{"formula": "Pd2Cu5Al", "sg": "P4/mmm", "xc": "DFT (r2SCAN)", "net magnetic moment μ [μB/atom]": 0.00}
{"formula": "ZnAl2SnN4", "sg": "I-42m", "xc": "hybrid DFT (HSE06)", "computed smallest valence-to-conduction band separation at the same k-point [eV]": 2.88, "computed E_gap with SO coupling [eV]": 2.87}
{"formula": "gamma-Ti3O5", "sg": "C2/c", "xc": "r2SCAN+U", "V/N [Å^3/atom]": 10.9, "experimental value": "volume = 10.68 Å³/atom (300 K, diffraction)"}
{"formula": "HfTeS", "sg": "P3m1", "xc": "r2SCAN+rVV10", "density [g/cc]": 7.05, "E_hull (compound itself excluded from the hull) [meV atom⁻¹]": 20, "cohesion energy [eV per atom]": 5.46, "N(EF) [per eV per atom]": 0.04}